Computed values

- trigonal Pb$_{2}$Zn$_{2}$S$_{3}$Se (P3m1): DFT-PBEsol (remark: doubtful) mean electronic relative permittivity 8.389, long-wavelength refractive index (mean over directions) 2.896
- hexagonal GaP, +1.5% uniaxial strain along [1-100], other dimensions held: DFT-PBEsol (remark: doubtful) mean electronic relative permittivity 10.46, long-wavelength refractive index (mean over directions) 3.235; vs observed: unstrained GaP (F-43m): electronic permittivity 9.1 (optical dielectric constant), refractive index 3.2 (optical region)
- InAlN2 (P3m1), +1% biaxial strain in the (0001) plane: AM05 (remark: doubtful) mean electronic relative permittivity 6.513, long-wavelength refractive index (mean over directions) 2.552
- Mg3PAs (Pmm2), +3% biaxial strain in the (001) plane, other dimensions held: DFT-PBEsol (remark: doubtful) mean electronic relative permittivity 8.472
- rocksalt BaS (Fm-3m): DFT-r2SCAN mean electronic relative permittivity 4.377, long-wavelength refractive index (mean over directions) 2.092, birefringence (extraordinary less ordinary index) 0.000; vs observed: electronic permittivity 4.64 (rock-salt), refractive index 2.155 (at 589 nm)
- wurtzite GaN (P6$_{3}$mc): PBE+D3(BJ) mean electronic relative permittivity 5.813, long-wavelength refractive index (mean over directions) 2.411; vs observed: electronic permittivity 5.35 (wurtzite, high-frequency), refractive index 2.4 (hexagonal)
- c-BP: DFT-PBEsol mean electronic relative permittivity 9.306, long-wavelength refractive index (mean over directions) 3.051, birefringence (extraordinary less ordinary index) 0.000; vs observed: electronic permittivity 8.2 (zinc-blende), refractive index 3.25 (at 589 nm)
- 2H-SiC (P6$_{3}$mc), at 12 GPa, started as wurtzite: PW91 mean electronic relative permittivity 6.876; vs observed: SiC (2H, P63mc) at ambient pressure: electronic permittivity 6.51 (in the basal plane)
- orthorhombic Zr$_{3}$Sn$_{3}$N$_{8}$ (Imm2): DFT-r2SCAN (remark: doubtful) mean electronic relative permittivity 8.077
- hexagonal AlBNP (P-6m2): PBE+D3(BJ) (remark: doubtful) mean electronic relative permittivity 11.31
- hexagonal InNbC$_{2}$ (P6$_{3}$mc): DFT-PBEsol (remark: doubtful) mean electronic relative permittivity 16.06, long-wavelength refractive index (mean over directions) 4.007
- Ga2PAs (P3m1), -3% biaxial strain in the (0001) plane: DFT-PBEsol (remark: doubtful) mean electronic relative permittivity 11.30
- Hg2SnF6 (P-31m): DFT-r2SCAN (remark: doubtful) mean electronic relative permittivity 5.223, long-wavelength refractive index (mean over directions) 2.285
- Sr4As2O (I4/mmm), -1.5% uniaxial strain along [110]: DFT-PBEsol (remark: doubtful) mean electronic relative permittivity 8.656
- Sr2ScNbO6 (P4/mmm): DFT-PBE (remark: doubtful) mean electronic relative permittivity 5.125
- Al2TeSe (R3m): PBE+D3(BJ) (remark: doubtful) mean electronic relative permittivity 7.742